{"formula": "orthorhombic Tl2Zn3Se4", "sg": "Ibam", "xc": "DFT-r2SCAN", "E_f [eV/atom]": -0.67}
{"formula": "Cd2MnOsO6", "sg": "P21/m", "xc": "DFT-r2SCAN", "E_f [eV/atom]": -1.41}
{"formula": "monoclinic KNaPb2Se3", "sg": "Cc", "xc": "r2SCAN+rVV10", "E_f [eV/atom]": -0.89}
{"formula": "rock-salt CaSe", "sg": "Fm-3m", "experiment": "formation enthalpy -368.2 kJ/mol (B1, 298.15 K)", "xc": "HSEsol", "E_f [eV/atom]": -2.25}
{"formula": "tetragonal Pm3Ta2N6", "sg": "I4/mmm", "xc": "DFT-r2SCAN", "E_f [eV/atom]": -1.60}
{"formula": "tetragonal MnRhO4", "sg": "P-421m", "xc": "r2SCAN+U", "E_f [eV/atom]": -1.43}
{"formula": "orthorhombic SrLuAgTe3", "sg": "Cmcm", "xc": "DFT-r2SCAN", "E_f [eV/atom]": -1.35}
{"formula": "skippenite (Bi2TeSe2)", "experiment": "formation enthalpy -128 kJ/mol", "xc": "HSE06+D3", "E_f [eV/atom]": -0.34}
{"formula": "Li4Ni3F12", "sg": "P-1", "xc": "r2SCAN+U", "E_f [eV/atom]": -2.50}
{"formula": "hexagonal U4ZrSiSb3", "sg": "P-6c2", "xc": "DFT-PBE", "E_f [eV/atom]": -0.32}
{"formula": "rhombohedral Fe3ZrF13", "sg": "R-3m", "xc": "DFT-r2SCAN", "E_f [eV/atom]": -2.98}
{"formula": "Mn2Fe4Co3Sn", "sg": "R3m", "xc": "DFT-PBE", "E_f [eV/atom]": 0.01}
{"formula": "PbLu2Se4", "sg": "Cmcm", "xc": "HSE06+D3", "E_f [eV/atom]": -1.66}
{"formula": "cubic MnFeCoGe", "sg": "F-43m", "xc": "DFT-r2SCAN", "E_f [eV/atom]": -0.08}
{"formula": "Tl2V2Cl5F", "sg": "P4/mmm", "xc": "r2SCAN+U", "E_f [eV/atom]": -1.63}
{"formula": "Li2B2H7(BH4)", "sg": "P1", "xc": "DFT-PBE", "E_f [eV/atom]": -0.24}
{"formula": "cubic YCoTe", "sg": "F-43m", "xc": "r2SCAN+rVV10", "E_f [eV/atom]": -0.73}
{"formula": "CuHgTeI", "sg": "Pmc21", "xc": "r2SCAN+rVV10", "E_f [eV/atom]": -0.18}
{"formula": "Lu2In", "sg": "P63/mmc", "xc": "DFT-r2SCAN", "E_f [eV/atom]": -0.41}
{"formula": "KAgPdF6", "sg": "I-4", "xc": "r2SCAN+rVV10", "E_f [eV/atom]": -1.88}
{"formula": "tetragonal LaIr2Sb2", "sg": "P4/nmm", "xc": "DFT-r2SCAN", "E_f [eV/atom]": -0.75}
{"formula": "rhombohedral NaSnSb", "sg": "R3m", "xc": "DFT-r2SCAN", "E_f [eV/atom]": -0.33}
{"formula": "hexagonal RbMgP", "sg": "P63/mmc", "xc": "DFT-PBE", "E_f [eV/atom]": -0.50}
{"formula": "Na3Tl4Pb", "sg": "I-42d", "xc": "DFT-r2SCAN", "E_f [eV/atom]": -0.12}
{"formula": "V4B5C", "sg": "Cmcm", "xc": "DFT-PBE", "E_f [eV/atom]": -0.72}
{"formula": "CrTe2", "sg": "Pa-3", "xc": "DFT-r2SCAN", "E_f [eV/atom]": -0.31}
{"formula": "orthorhombic Rb2NaOsO6", "sg": "Imm2", "xc": "DFT-r2SCAN", "E_f [eV/atom]": -1.41}
{"formula": "vulcanite CuTe", "sg": "Pmmn", "experiment": "formation enthalpy -23.6 kJ/mol (powder, 298 K, emf)", "xc": "DFT-HSE06", "E_f [eV/atom]": -0.14}
{"formula": "monoclinic Cr(BF4)F", "sg": "C2/c", "xc": "r2SCAN+rVV10", "E_f [eV/atom]": -2.92}
{"formula": "monoclinic LiGdW2O8", "sg": "P2/c", "xc": "r2SCAN+U", "E_f [eV/atom]": -2.67}
{"formula": "triclinic SCl8", "sg": "P1", "xc": "HSE06+D3", "E_f [eV/atom]": -0.19}
{"formula": "trigonal LiInMo3O8", "sg": "P3m1", "xc": "r2SCAN+U", "E_f [eV/atom]": -1.99}